First-principles data

pyrochlore Y2Mn2O7 / r2SCAN / maximum local magnetic moment: 2.58 μB / magnetization: 0.58 T / ferromagnetic stabilization energy relative to the lowest competing magnetic order: 1 meV per magnetic atom [experiment: saturation moment per atom 0.4818 μB (powder, 5 K, magnetization versus field)]
CrSeBr [P-3m1] / r2SCAN+rVV10 (remark: the magnetic order is undecided) / maximum local magnetic moment: 2.96 μB / magnetization: 0.51 T / ferromagnetic stabilization energy relative to the lowest competing magnetic order: 0.0 meV per magnetic atom
Co6CuP4 [P-6m2] / r2SCAN / maximum local magnetic moment: 0.56 μB / magnetization: 0.00 T / absolute DOS spin polarization at EF: 0.00 % / ferromagnetic stabilization energy relative to the lowest competing magnetic order: -6 meV per magnetic atom
Cr3Mo2O12 [Cm] / r2SCAN+U / maximum local magnetic moment: 2.22 μB / magnetization: 0.38 T / ferromagnetic stabilization energy relative to the lowest competing magnetic order: 3 meV per magnetic atom
rhombohedral NiS / r2SCAN+rVV10 (remark: the magnetic order is undecided) / maximum local magnetic moment: 0.29 μB / magnetization: 0.00 T / absolute DOS spin polarization at EF: 0.00 % / ferromagnetic stabilization energy relative to the lowest competing magnetic order: -1.1 meV per magnetic atom [experiment: NiS (P63/mmc): ordered moment 1.5 μB (for Ni, just below the first-order magnetic transition)]
LaTm4OsTe4 [Cm] / r2SCAN+rVV10 (remark: 4f moments left out; the magnetic order is undecided) / maximum local magnetic moment: 0.06 μB / magnetization: 0.04 T / absolute DOS spin polarization at EF: 10 %
LaYb2N3 [P6_3/mmc] / r2SCAN / maximum local magnetic moment: 0.83 μB / magnetization: 0.00 T / absolute DOS spin polarization at EF: 0.00 % / ferromagnetic stabilization energy relative to the lowest competing magnetic order: -8 meV per magnetic atom
Lu2NiFeO6 [P2_1/c] / r2SCAN+U (remark: the magnetic order is undecided) / maximum local magnetic moment: 3.72 μB / magnetization: 0.66 T / absolute DOS spin polarization at EF: 100 % / ferromagnetic stabilization energy relative to the lowest competing magnetic order: 3.6 meV per magnetic atom
Fe4SnSe3S2 [P4/nmm] / r2SCAN+rVV10 / maximum local magnetic moment: 3.06 μB / magnetization: 0.00 T / absolute DOS spin polarization at EF: 0.00 %
Y2Cr2S5 [P2_1] / r2SCAN+rVV10 / maximum local magnetic moment: 3.35 μB / magnetization: 0.00 T / ferromagnetic stabilization energy relative to the lowest competing magnetic order: -24 meV per magnetic atom
Ir2VO7 [P-1] / r2SCAN+rVV10 / maximum local magnetic moment: 0.31 μB / magnetization: 0.00 T / absolute DOS spin polarization at EF: 0.00 % / ferromagnetic stabilization energy relative to the lowest competing magnetic order: -19 meV per magnetic atom
MnGa4 [Im-3m] / r2SCAN / maximum local magnetic moment: 1.90 μB / magnetization: 0.00 T / absolute DOS spin polarization at EF: 0.00 % / ferromagnetic stabilization energy relative to the lowest competing magnetic order: -148 meV per magnetic atom [experiment: ordered moment 0.8 μB (cubic PtHg4 type, for Mn, 1.5 K, neutron powder diffraction)]